First-principles data

monoclinic AgBi2F8 (space group C2/m) was studied in WC, where its volume equals 13.4 Å³/atom. TaPtSe3Te (space group Cm) (-1% biaxial strain in the (100) plane) was studied in rev-vdW-DF2, where its volume equals 23.3 Å³/atom. Experimentally, unstrained GeS2 (I-42d) has a volume of 22.88 Å³/atom (diffraction). tetragonal GeS2 (space group I-42d) (uniaxially strained by -1.5% along [001]) was studied in DFT (PBEsol), where its volume equals 23.6 Å³/atom. CuAu-ordered Ga2PAs (space group P-4m2) ((001) plane strained biaxially by +1%) was studied in DFT (LDA), where its volume equals 21.3 Å³/atom. Within DFT (r2SCAN), tetragonal Zr3Au5 (space group P4/mmm) is found to have a volume of 19.1 Å³/atom. cubic Au12Zn3Cu (space group Im-3m) was studied in PET-OMAD-S (machine-learned potential), where its volume equals 16.0 Å³/atom. orthorhombic LaIrGaSi (space group Cmcm) was studied in rev-vdW-DF2, where its volume equals 20.4 Å³/atom. Within r²SCAN+rVV10, tetragonal Ni3Zn (space group I4/mmm) is found to have a volume of 10.9 Å³/atom. Within DFT (r2SCAN), Ti4Rh4Sb3As (space group P-43m) is found to have a volume of 18.4 Å³/atom. PbRuO3 (space group P21/m) (at 2 GPa) was studied in HSE06+D3, where its volume equals 12.8 Å³/atom. Within hybrid DFT (HSE06), orthorhombic Ta3Mo5 (space group Imm2) (4 GPa) is found to have a volume of 16.0 Å³/atom. Within hybrid DFT (HSE06), tetragonal Al3Ni4 (space group I4/mmm) is found to have a volume of 11.9 Å³/atom. Within DFT (r2SCAN), monoclinic Cu2NiSnO4 (space group P2/m) (all spins aligned parallel) is found to have a volume of 12.1 Å³/atom. Within hybrid DFT (HSE06), LuCr2AlO6 (space group R3) is found to have a volume of 10.2 Å³/atom. Within DFT (PBEsol), rhombohedral Nb6Fe7 (space group R-3m) (4 GPa) is found to have a volume of 13.2 Å³/atom. In the lab, CdTiO3 (Pna21) shows a volume of 11.03 Å³/atom (diffraction). Within MACE-MPA-0 (machine-learned potential), orthorhombic CdTiO3 (space group Pmc21) is found to have a volume of 11.4 Å³/atom. Within hybrid DFT (HSE06), PbMg2O3 (space group Immm) is found to have a volume of 12.4 Å³/atom. Within DFT (r2SCAN), hexagonal SrNiCu4 (space group P-6m2) is found to have a volume of 15.3 Å³/atom. Within BEEF-vdW, orthorhombic TaTiNb5Pd (space group Immm) is found to have a volume of 17.6 Å³/atom. Within r²SCAN+rVV10, orthorhombic PbSnTe2 (space group Amm2) is found to have a volume of 32.6 Å³/atom. Within MS-PBEl, tetragonal Li5CoSeO2 (space group P4/mmm) is found to have a volume of 13.4 Å³/atom. Within EAM (force field), tetragonal Au4Cu3 (space group I4/mmm) (remark: doubtful: it relaxed to a cell whose proportions differ from the given one's by over 8%) is found to have a volume of 14.9 Å³/atom. Within DFT (PBEsol), trigonal AlSiO3 (space group P-31m) ((0001) plane strained biaxially by +1%) is found to have a volume of 11.0 Å³/atom. hexagonal MoCoGaC (space group P63mc) was studied in DFT (PBEsol), where its volume equals 11.6 Å³/atom.